Crystal, Symmetry, Case, lab value, Functional, Remark, Result
Sn2ZrS4Te2, "P-3m1, #164", at 6 GPa, -, r2SCAN+rVV10, -, unit-cell parameter a 3.685 angstrom; c 17.46 angstrom; mass density 5.758 g/cc; mean distance to the closest neighbouring atom 2.631 angstrom; smallest first-neighbour distance of sulfur 2.562 angstrom; longest center-to-vertex distance in the S coordination polyhedron 2.568 angstrom
palladium silicide (Pd2Si), "P6_3/mmc, #194", at 20 GPa, "Pd2Si (Fe2P type, P-62m) at ambient pressure: density 9.589 g/cm³ (X-ray density)", r²SCAN, -, unit-cell parameter a 4.095 angstrom; c 5.354 angstrom; mass density 10.29 g/cc; mean distance to the closest neighbouring atom 2.468 angstrom; smallest first-neighbour distance of palladium 2.364 angstrom; longest center-to-vertex distance in the Pd coordination polyhedron 2.717 angstrom
ScAsS, P4/nmm, -, -, r²SCAN, -, unit-cell parameter a 3.675 angstrom; c 8.086 angstrom; mass density 4.620 g/cc; mean distance to the closest neighbouring atom 2.654 angstrom
AuVS2, "R-3m, #166", at 15 GPa, -, r²SCAN, -, unit-cell parameter a 3.051 angstrom; c 22.46 angstrom; mass density 8.586 g/cc; mean distance to the closest neighbouring atom 2.284 angstrom
Tb3Cr4Ni9C2, "P6/mmm, #191", -, -, PBE, -, unit-cell parameter a 5.081 angstrom; c 10.92 angstrom
CF2O3S2, "P3_121, #152", -, -, r2SCAN+D3(BJ), -, unit-cell parameter a 5.643 angstrom; c 11.64 angstrom; mass density 2.517 g/cc; mean distance to the closest neighbouring atom 1.441 angstrom
C4H12CuN2O6, C2/c, -, -, rVV10, -, unit-cell parameter a 13.92 angstrom; cell length b 5.512 angstrom; c 11.46 angstrom; mass density 2.014 g/cc; mean distance to the closest neighbouring atom 1.139 angstrom; lattice angle β of the conventional cell 111.6 degrees
MgVBr6, R-3, -, -, r²SCAN, -, unit-cell parameter a 6.466 angstrom; c 17.50 angstrom; mass density 4.362 g/cc; mean distance to the closest neighbouring atom 2.516 angstrom; smallest first-neighbour distance of magnesium 2.677 angstrom; longest center-to-vertex distance in the Mg coordination polyhedron 2.677 angstrom
CsUTiTe5, Pmma, -, "a = 6.13, b = 8.24, c = 10.363 Å (single crystal, 113 K, single-crystal X-ray diffraction, on the paper's own axes)", PBEsol, -, unit-cell parameter a 6.066 angstrom; cell length b 8.355 angstrom; c 10.08 angstrom; mass density 6.872 g/cc; mean distance to the closest neighbouring atom 3.004 angstrom; smallest first-neighbour distance of titanium 2.775 angstrom
BaHfSb2O8, "C2/m, #12", +0.75% biaxial strain in the (001) plane, -, HSE06, -, unit-cell parameter a 8.944 angstrom; cell length b 5.970 angstrom; c 7.965 angstrom; mass density 5.370 g/cc; mean distance to the closest neighbouring atom 1.952 angstrom; smallest first-neighbour distance of hafnium 2.022 angstrom
scheelite-type potassium pertechnetate, "I4_1/a, #88", -1.6% biaxial strain in the (001) plane, "unstrained KTcO4 (scheelite, I41/a): a = 5.654 Å (X-ray diffraction)", PBEsol, -, unit-cell parameter a 5.564 angstrom; c 12.78 angstrom; mass density 3.376 g/cc; mean distance to the closest neighbouring atom 1.891 angstrom; smallest first-neighbour distance of oxygen 1.712 angstrom; longest center-to-vertex distance in the O coordination polyhedron 1.712 angstrom
ditungsten pentoxide (W2O5), "C2/c, #15", -, -, r²SCAN, -, unit-cell parameter a 12.75 angstrom; cell length b 4.842 angstrom; c 5.425 angstrom; mass density 9.075 g/cc; mean distance to the closest neighbouring atom 1.886 angstrom; lattice angle β of the conventional cell 101.8 degrees
Pd5AuIn3, "P6_3/mcm, #193", at 2.5 GPa, -, r²SCAN, -, unit-cell parameter a 7.873 angstrom; c 5.604 angstrom; mass density 11.85 g/cc; mean distance to the closest neighbouring atom 2.670 angstrom; mean distance between the indium site and the 9 closest atoms 2.793 angstrom
Ga2Sn4BiAs, "Aem2, #39", +1.2% biaxial strain in the (001) plane, -, r²SCAN, -, unit-cell parameter a 9.062 angstrom; cell length b 9.011 angstrom; c 12.49 angstrom; mass density 5.850 g/cc; mean distance to the closest neighbouring atom 2.702 angstrom; smallest first-neighbour distance of gallium 2.639 angstrom
Sn3Se4Te2, P3m1, at 3 GPa, -, r2SCAN+D3(BJ), -, unit-cell parameter a 3.872 angstrom; c 18.13 angstrom; mass density 6.540 g/cc; mean distance to the closest neighbouring atom 2.782 angstrom; mean distance between the tin site and the 6 closest atoms 2.875 angstrom
Fe2IrRh3Pt3, "Cm, #8", -, -, PBEsol, not the ground state, unit-cell parameter a 8.440 angstrom; cell length b 3.821 angstrom; c 8.035 angstrom; mass density 16.14 g/cc; mean distance to the closest neighbouring atom 2.638 angstrom; lattice angle β of the conventional cell 108.0 degrees